| Formula | Space group | Case | Method | Remark | Result | measured |
|---|---|---|---|---|---|---|
| RhMn2B2 | Cmmm | - | LAK | doubtful: it includes the strain energy of another functional's geometry | formation energy per atom -0.36 eV atom⁻¹ | - |
| Zn3HgCd2S6 | P3m1 | - | PBEsol | - | bulk elastic modulus 67 GPa | - |
| chalcopyrite GaAgTe2 | - | +1.5% isotropic strain within the (110) plane | PET-OMat-S (machine-learned potential) | - | energy difference ΔE with respect to the unstrained lattice 3.150 meV atom⁻¹; average of the two in-plane principal stresses (tension taken as positive) 1.041 GPa | - |
| NiIrCa2O6 | I4/m | - | r2SCAN | doubtful: the cell isn't fully relaxed | cell volume per atom 11.2 A^3/atom | - |
| YCuP | P-6m2 | - | PBEsol | - | lowest zone-center optical phonon frequency (negative if imaginary) 144.7 cm-1; phonon-limited in-plane resistivity ρab at 300 K 25.52 uOhm cm; c-axis electron-phonon resistivity at 300 K 34.63 uOhm cm; total EPC strength λ 0.381; electron mean free path at 300 K 5.372 nm | - |
| Si2CSn | Fmm2 | +1.5% isotropic strain within the (010) plane | r2SCAN | without LO-TO splitting | top zone-centre optical mode 674 cm-1 | - |
| CuNiRuNb | Pmmm | - | PBEsol | - | cell volume per atom 13.0 A^3/atom | - |
| SrCa2In3Bi6 | C2/m | - | r2SCAN | - | bulk elastic modulus 41 GPa | - |
| Nb2TiC2 | Immm | - | PBEsol | without LO-TO splitting | top zone-centre optical mode 655 cm-1 | - |
| Pd4Te | P-42_1c | - | optB88-vdW | - | density of states within about 0.4 eV of the Fermi energy 0.475 states/eV per atom | - |
| HgCd3Se2Te2 | P3m1 | - | PBEsol | - | formation energy per atom -0.39 eV atom⁻¹ | - |
| ZnMg3O4 | P4/nmm | - | LDA | doubtful: it includes the strain energy of another functional's geometry | formation energy per atom -2.81 eV atom⁻¹ | - |
| PbZnCu2S2Se2 | Fmm2 | - | r2SCAN | - | D_calc 5.803 g/cc; average nearest-neighbor distance 2.373 angstrom; cell length a 7.969 angstrom; lattice constant b 7.991 angstrom; c 11.18 angstrom; average Pb-site bond length (4 nearest neighbors) 2.669 angstrom | - |
| Mn2La4Ca2ON | I4/mmm | - | PET-OMat-S (machine-learned potential) | - | bulk elastic modulus 53 GPa | - |
| Ba4SbBiO | I4mm | - | HSE06 | - | conduction-band effective mass 0.22 m_e | - |
| TaSn2S3Te3 | P3m1 | - | r2SCAN+rVV10 | - | D_calc 6.351 g/cc; average nearest-neighbor distance 2.703 angstrom; cell length a 3.754 angstrom; c 19.23 angstrom; average Ta-site bond length (3 nearest neighbors) 2.517 angstrom | - |
| MgO2 | Immm | - | MS2 | - | cell volume per atom 9.5 A^3/atom | - |
| AlPd5Hf | P4/mmm | - | PBEsol | - | cell volume per atom 15.6 A^3/atom | - |
| ZrNiO3 | R-3 | +1% isotropic strain within the (10-10) plane | HSE06 | without LO-TO splitting | top zone-centre optical mode 667 cm-1 | - |
| RhScBr6 | C2 | - | N12 | - | mean electronic dielectric constant ε∞ 4.833; direction-averaged n(0) 2.198 | - |
| cubic ZrN | - | - | vdW-DF3-opt1 | - | computed VBM–CBM gap 0.00 eV | band gap 0 eV (a metal, no gap) |
| GaCu2PSe4 | I-42m | keeping the Cu2GaAsSe4 lattice | r2SCAN | - | density of states within about 0.2 eV of the Fermi energy 0.185 states/eV per atom | - |
| FePd7 | Fm-3m | - | r2SCAN | - | cell volume per atom 14.7 A^3/atom | - |
| GaAl2Cr6C3 | C2/m | - | HSE06 | - | computed VBM–CBM gap 0.00 eV | - |
| Mg2TiO4 | C2/m | - | r2SCAN+D3(BJ) | without LO-TO splitting | top zone-centre optical mode 754 cm-1 | Mg2TiO4 (alloy, Fd-3m): highest zone-centre phonon 728 cm⁻¹ (Raman spectroscopy) |
| InSbF6 | C2/m | +1.5% shear strain between [100] and [010] | SevenNet-l3i5+D3(BJ) (machine-learned potential) | - | shear stress -0.069 GPa | - |
| Ni2ZrSc | P4/mmm | keeping the ScZrRu2 lattice | r2SCAN | - | average nearest-neighbor distance 2.763 angstrom; average Ni-site bond length (8 nearest neighbors) 2.797 angstrom | - |
| PtY | P6_3/mmc | - | HSE06 | without LO-TO splitting | top zone-centre optical mode 183 cm-1 | - |
| Sr2BaS3 | P-3m1 | - | PET-MAD-S 1.6 (machine-learned potential) | - | cell volume per atom 29.4 A^3/atom | - |
| CuPdScMg | F-43m | - | LDA | - | density of states within about 0.2 eV of the Fermi energy 0.623 states/eV per atom; average electron speed at the Fermi level 5.736 10⁵ m/s | - |
| V2GeSi3 | Amm2 | keeping the W2GeSi3 lattice | HISS | - | density of states within about 0.2 eV of the Fermi energy 0.331 states/eV per atom | - |
| Sc3Pt2Al | Immm | -2% biaxial strain in the (001) plane | PBEsol | without LO-TO splitting | top zone-centre optical mode 392 cm-1 | - |